Computed values

formula  symmetry  functional  remark  result  lab value
orthorhombic germanium oxide  Pnma  HSE06 hybrid DFT  -  computed least direct gap 5.07 eV; density 4.51 g/cm³  GeO2 (phase not stated): density 4.28 g/cm³; GeO2 (rutile, P42/mnm): band gap 4.6 eV (single crystal, spectroscopic ellipsometry)
rhombohedral digallium trisulfide  R3m  HSE06 hybrid DFT  -  computed least direct gap 2.97 eV  Ga2S3 (Cc): band gap 3.2 eV
monoclinic Cl1 F2 V1  Cc  r²SCAN+U  -  computed least direct gap 1.45 eV  -
double perovskite barium magnesium tungstate  Fm$\bar{3}$m  r²SCAN+U  -  computed least direct gap 3.48 eV  -
BeB11C3  Cm  r2SCAN meta-GGA  -  computed least direct gap 0.78 eV  -
1T'''-molybdenum(IV) sulfide  -  r²SCAN+D4  -  computed least direct gap 0.50 eV  -
triclinic H1 Mg1 Na3 O8 P2  P$\bar{1}$  HSE06 hybrid DFT  -  computed least direct gap 6.94 eV  -
tetragonal Ag1 Br1 Hg1 S1  P4/mmm  HSE06 hybrid DFT  -  computed least direct gap 2.59 eV  -
orthorhombic Ba1 Cs1 Ir1  Pnma  GGA-PBE  -  computed least direct gap 0.89 eV  -
elpasolite Cs$_2$NaLaI$_6$  -  GGA-PBE  -  computed least direct gap 3.06 eV  -
defect spinel Zn$_2$Ti$_3$O$_8$  -  r2SCAN meta-GGA  -  computed least direct gap 3.13 eV  -
triclinic Al3 B1 O6  P$\bar{1}$  HSE06 hybrid DFT  -  computed least direct gap 7.77 eV  -
RbMoF4  P4/mbm  r2SCAN meta-GGA  -  computed least direct gap 2.25 eV  -
Mn2O3  R-3  HSE06 hybrid DFT  -  computed least direct gap 2.55 eV; density 5.15 g/cm³  Mn2O3 (phase not stated): density 4.89 g/cm³ (298 K); Mn2O3 (ζ, perovskite, P-1): band gap 0.45 eV (direct)
cubic H1 N1 Zr1  F$\bar{4}$3m  r²SCAN+rVV10  -  computed least direct gap 2.26 eV  -
CaGa2As2  R-3m  HSEsol  -  computed least direct gap 0.51 eV; density 4.88 g/cm³; energy above competing phases -19 meV/atom  CaGa2As2 (trigonal): density 4.793 g/cm³ (200 K, calculated from X-ray cell)
MgZnS2  Pna21  r²SCANh  -  computed least direct gap 4.11 eV; density 3.02 g/cm³; energy above competing phases 22 meV/atom  -
SrLaAlO4  I4mm  HSE06 hybrid DFT  -  computed least direct gap 4.77 eV  -
rhombohedral rubidium chlorate  R3m  r²SCAN0  -  computed least direct gap 8.15 eV; density 3.28 g/cm³; energy above competing phases 159 meV/atom  density 3.184 g/cm³ (293 K)
orthorhombic Ba1 Br1 O2 Tl1  Cmcm  HSE06 hybrid DFT  -  computed least direct gap 1.84 eV; density 7.06 g/cm³; energy above competing phases 34 meV/atom  -
rhombohedral lithium fluoride  R3m  HSE06 hybrid DFT  -  computed least direct gap 10.87 eV; density 2.65 g/cm³; energy above competing phases 26 meV/atom  LiF (Fm-3m): density 2.64 g/cm³ (single crystal, 295.4 K); LiF (NaCl structure, Fm-3m): band gap 13.6 eV
monoclinic barium tellurite  P2$_1$/m  HSEsol  -  computed least direct gap 3.76 eV; density 5.77 g/cm³; energy above competing phases -24 meV/atom  smallest direct gap 3.8 eV (powder, diffuse reflectance)
rhombohedral Er1 O2 Rb1  R$\bar{3}$m  HSE06 hybrid DFT  4f levels left out  computed least direct gap 5.32 eV  -
LiPb2NbO5  P4mm  HSE06 hybrid DFT  -  computed least direct gap 3.12 eV  -